When inverse spinel O4SnZn2 (#74) is calculated with HSE06 hybrid DFT, the computed least direct gap is 2.86 eV.
When CaPb3Se4 (#65) is calculated with HSE06 hybrid DFT, the computed least direct gap is 1.00 eV and the computed band gap with spin-orbit coupling is 0.24 eV.
We ran HSE06 hybrid DFT on CdIn2Se4 (#121) and found that its computed least direct gap is 1.66 eV. Experiment gives CdIn2Se4 (P-42m) a smallest direct gap of 1.72 eV (photocurrent spectral response in a photoelectrochemical cell).
We ran HSE06 hybrid DFT on GaK3S3 (#14) and found that its computed least direct gap is 3.97 eV and its computed band gap with spin-orbit coupling is 3.91 eV.
We ran HSE06 hybrid DFT on CF2Nd2 (#164) (remark: 4f levels left out) and found that its computed least direct gap is 1.62 eV.
We ran r2SCANh on Bi2Mo2O9 (#60) and found that its computed least direct gap is 3.43 eV, its computed band gap with spin-orbit coupling is 3.37 eV, its density is 7.08 g/cm³ and its energy above competing phases is 8 meV/atom. In experiments on Bi2Mo2O9 (P21/c), the optical gap is 2.7 eV (direct transition assumed, diffuse reflectance Tauc plot). In experiments on Bi2Mo2O9 (β, tetragonal, I-4m2), the density is 6.39 g/cm³ (pycnometry).
We ran HSE06 hybrid DFT on Ga2Mg3P4 (#15) and found that its computed least direct gap is 1.34 eV.
When Sr3Al3NbSi2O14 (P321) is calculated with r2SCAN meta-GGA, the computed least direct gap is 4.55 eV.
We ran B3LYP on BeS4Zn3 (#160) and found that its computed least direct gap is 3.86 eV, its density is 3.60 g/cm³ and its energy above competing phases is 47 meV/atom.
We ran HSE06 hybrid DFT on AgS2Ta (#186) and found that its computed least direct gap is 1.05 eV.
We ran r2SCAN meta-GGA on B2Cu2S3Se (#5) and found that its computed least direct gap is 1.80 eV.
We ran HSE06 hybrid DFT on AlCuSe4Zn2 (#121) and found that its computed least direct gap is 2.24 eV.
When Mg3HgSe4 (P-43m) is calculated with r2SCAN+rVV10, the computed least direct gap is 1.84 eV.
When Ag2In2SeS3 (C2) is calculated with HSE06 hybrid DFT, the computed least direct gap is 1.33 eV.
We ran HSE06 hybrid DFT on BaHf(PO4)2 (C2/m) and found that its computed least direct gap is 6.92 eV and its computed band gap with spin-orbit coupling is 6.82 eV.
When In3GaO6 (R-3) is calculated with HSE06 hybrid DFT, the computed least direct gap is 3.12 eV, the computed band gap with spin-orbit coupling is 3.03 eV, the density is 6.97 g/cm³ and the energy above competing phases is 26 meV/atom.
We ran HSE06 hybrid DFT on AgCrF4 (P21/c) and found that its computed least direct gap is 4.18 eV.
When Ga4Se7Sn (#7) is calculated with HSE06 hybrid DFT, the computed least direct gap is 2.72 eV. Experimentally, Ga4Se7Sn (Pc) has a band gap of 2.55 eV (monoclinic, single crystal).
When BrGeI (#156) is calculated with HSE06+D3, the computed least direct gap is 2.75 eV, the computed band gap with spin-orbit coupling is 2.59 eV, the density is 4.98 g/cm³ and the energy above competing phases is 10 meV/atom.
We ran r2SCANh on zircon-type LuVO4 (I41/amd) and found that its computed least direct gap is 4.25 eV, its density is 6.32 g/cm³ and its energy above competing phases is -206 meV/atom. In the lab, it shows an optical gap of 3.76 eV (at an unstated temperature, by optical absorption, on a single crystal) and a density of 6.266 g/cm³ (zircon-type, single crystal, 296 K, X-ray density, single-crystal X-ray diffraction).
When Cd2SSe (#115) is calculated with HSE06 hybrid DFT, the computed least direct gap is 1.71 eV, the computed band gap with spin-orbit coupling is 1.62 eV, the density is 5.13 g/cm³ and the energy above competing phases is 8 meV/atom.
We ran HSE06 hybrid DFT on A-type O3Y2 and found that its computed least direct gap is 6.03 eV and its computed band gap with spin-orbit coupling is 5.74 eV. Measurements on O3Y2 (Ia-3) find a band gap of 5.5 eV and a band gap of 5.6 eV (approximate value).
We ran HSE06+D3 on GaS (#160) and found that its computed least direct gap is 2.71 eV, its computed band gap with spin-orbit coupling is 2.18 eV, its density is 4.06 g/cm³ and its energy above competing phases is -86 meV/atom. In the lab, GaS (3-layer polytype, R3m) shows a band gap of 2.53 eV (nanostructure, optical). In the lab, GaS (P63/mmc) shows a smallest direct gap of 2.92 eV (modulated reflectance at room temperature). In the lab, GaS (hexagonal (lamellar), P63/mmc) shows a density of 3.86 g/cm³.
When O6RhScSr3 (#167) is calculated with HSE06 hybrid DFT, the computed least direct gap is 4.28 eV.
When BaAgTeF (P4/nmm) is calculated with HSE06 hybrid DFT, the computed least direct gap is 2.52 eV.
We ran HSE06 hybrid DFT on La3O6Y (#148) and found that its computed least direct gap is 5.40 eV, its density is 5.75 g/cm³ and its energy above competing phases is 1 meV/atom.
When NiO3Te (#148) is calculated with r2SCAN+U, the computed least direct gap is 3.13 eV.
We ran HSEsol on TmGaO3 (Pnma) (remark: 4f levels left out) and found that its computed least direct gap is 6.05 eV.
When EuS4Tb2 (#122) is calculated with HSE06 hybrid DFT (remark: 4f levels left out), the computed least direct gap is 1.64 eV.
We ran HSE06 hybrid DFT on In7Te10 (#155) and found that its computed least direct gap is 1.73 eV.
We ran r2SCANh on Ba2InSbO6 (Fm-3m) and found that its computed least direct gap is 2.64 eV, its computed band gap with spin-orbit coupling is 2.64 eV, its density is 7.14 g/cm³ and its energy above competing phases is -78 meV/atom. In experiments on Ba2InSbO6 (tetragonal), the density is 7.33 g/cm³.
We ran HSE06 hybrid DFT on Be2CaN2 (#140) and found that its computed least direct gap is 3.79 eV.